First-principles data

| crystal | symmetry | system | measured | functional | remark | result |
|---|---|---|---|---|---|---|
| orthorhombic In5AlSb6 | #25 | neutral indium vacancy defect (site 3 of 3), pure-element reservoirs, 24-atom supercell | - | DFT-PBE | doubtful: it includes the strain energy of another functional's geometry | energy of formation 1.6 eV |
| hexagonal lutetium (11-20) | #194 | d_slab = 8.6 Å | - | WC | - | D(E) averaged from about 0.2 eV below to about 0.2 eV above EF 1.891 states/eV per atom |
| rhombohedral PbSnSeTe | #160 | substitutional antimony impurity at the tellurium site, on 1 of 7 sublattice sites | - | PET-OMAD-S (machine-learned potential) | - | substitution energy 0.8 eV |
| m-hafnium oxide | - | neutral hafnium self-interstitial, 24 atoms per supercell | - | DFT-PBEsol | - | largest displacement magnitude among host-lattice atoms 0.275 Å |
| trigonal SnGe2SeTe2 (11-20) | #156 | d_slab = 4.2 Å | - | DFT-PBEsol | - | ionization energy 4.6 eV |
| Ti | - | (0001) film, about 14 Å thick, with Ag for the outermost Ti | - | DFT-PBEsol | - | D(E) averaged from about 0.2 eV below to about 0.2 eV above EF 1.010 states/eV per atom |
| W4Ge3Si5 | Amm2 | - | - | PET-OMat-S (machine-learned potential) | - | E_form -0.1 eV per atom |
| Bi3SbSeTe5 | Cm | (010) surface, 6.5 Å film | - | DFT (LDA) | doubtful: the cells may differ in a second way, such as a distortion that only some of them made, so their differences needn't come from the stated change | ionization energy 4.8 eV |
| tetragonal Co2HfSi2 | #139 | - | - | DFT-r2SCAN | - | V/N 13 Å3/atom |
| orthorhombic TiNbAl4 (010) | #38 | d_slab = 7.8 Å | - | DFT-PBE | - | surface energy per unit area 1.9 J/m2 |
| indium | - | (001) slab, approx. thickness 14 Å, Al instead of the outermost In | - | DFT-PBE | - | electron work function 4.3 eV |
| Sn2SeTe | C2/m | sheet, 1 layer | - | rev-vdW-DF2 | - | ionization energy 4.3 eV |
| rhombohedral InAlPAs (11-20) | #160 | d_slab = 10.3 Å | - | HSE06@PBE | - | ionization energy 5.5 eV |
| tetragonal NiFe (100) | #129 | d_slab = 6.2 Å | - | MACE-MPA-0 (machine-learned potential) | - | surface energy per unit area 2.5 J/m2 |
| cubic mercury telluride (110) | #216 | d_slab = 4.6 Å | - | DFT-PBEsol | - | surface energy per unit area 0.2 J/m2 |
| scheelite-type hafnium germanate | - | - | - | HSE06@PBE | - | computed band gap 6.2 eV |
| monoclinic Ru2GaBi (001) | #4 | d_slab = 10.1 Å | - | DFT-r2SCAN | - | computed band gap 0.0 eV |
| zincblende Si0.5Ge0.5 | - | neutral interstitial lithium atom, 54 atoms per supercell | Si0.5Ge0.5 (alloy, amorphous): optical gap 1.43 eV (film, hydrogenated a-Si,Ge:H, about 50 at.% Ge, magnetron sputtered, Tauc plot) | DFT-PBEsol | - | computed max. energy gap near EF 0.444 eV; computed gap between the highest occupied and lowest unoccupied levels 0.000 eV |
| rhombohedral La2ScAlO6 | #148 | - | - | SevenNet-l3i5 (machine-learned potential) | - | V/N 12 Å3/atom |
| rhombohedral PbSiGe2 (11-20) | #160 | d_slab = 8.3 Å | - | PET-OMAD-S (machine-learned potential) | - | surface energy per unit area 0.7 J/m2 |
| TiAl | P-6m2 | (11-20) surface, 5.8 Å film | - | DFT-PBEsol | doubtful: it includes the strain energy of another functional's geometry | surface energy per unit area 1.7 J/m2 |
| delta-WN | P-6m2 | (11-20) surface, 8.5 Å film | - | DFT-PBE | - | D(E) averaged from about 0.2 eV below to about 0.2 eV above EF 0.512 states/eV per atom |
| monoclinic CuGaSSe | #9 | substitutional chlorine impurity at the sulfur site, +0.75% biaxial strain in the (001) plane ({001} in the parent tetragonal cell), 1/8 doping | - | DFT-PBE | - | unit cell dimension a 7.865 Å; b 7.868 Å; c 6.795 Å; doped-site bond distance d_avg, averaged over the 4 nearest neighbours 2.696 Å; relative change in volume per atom 2.276 % |
| hexagonal Na4MgInPb2 | #187 | - | - | r2SCAN+SOC | - | D(E) averaged from about 0.4 eV below to about 0.4 eV above EF 0.324 states/eV per atom |
| RuCoSi4 | C2/m | (110) surface, 10.7 Å film | - | MACE-MPA-0 (machine-learned potential) | - | surface energy per unit area 1.7 J/m2 |
| monoclinic InGaAlN3 | #4 | - | - | DFT-PBEsol | - | ε(0) 11 |
| monoclinic Bi3AsSe6 | #8 | 2D form, 1 monolayer | - | DFT (LDA) | doubtful | CBM depth below vacuum 5.1 eV |
| monoclinic Al2InGa3P6 | #8 | - | - | DFT-PBE | - | mh* (harmonic average over directions) 0.273 m₀ |
| IrCoCuAl3 | P4mm | neutral Co-on-Al antisite (next to 6 Al, 4 Co and 4 Ir), 24-atom cell | - | DFT-r2SCAN | - | D(E) averaged from about 0.4 eV below to about 0.4 eV above EF 0.277 states/eV per atom; spin polarisation in the vicinity of the Fermi level -16.69 %; largest local spin magnetic moment μ_spin 2.044 μ_B |
| trigonal CdZnSSe (11-20) | #156 | d_slab = 4.1 Å | Cd0.5Zn0.5S0.5Se0.5 (wurtzite, P63mc): band gap 2.43 eV (film, 300 K, optical transmission) | HSE06@PBE | - | computed direct band gap 3.433 eV |
| rhombohedral ordered Ga0.5Al0.5Sb (11-20) | #160 | d_slab = 10.9 Å | - | DFT-PBE | doubtful: it includes the strain energy of another functional's geometry | surface energy per unit area 0.5 J/m2 |
| hexagonal CrNb3S6 | #182 | - | - | DFT-PBEsol | - | D(E) averaged from about 0.4 eV below to about 0.4 eV above EF 0.265 states/eV per atom; spin polarisation in the vicinity of the Fermi level 47.91 %; largest local spin magnetic moment μ_spin 2.455 μ_B |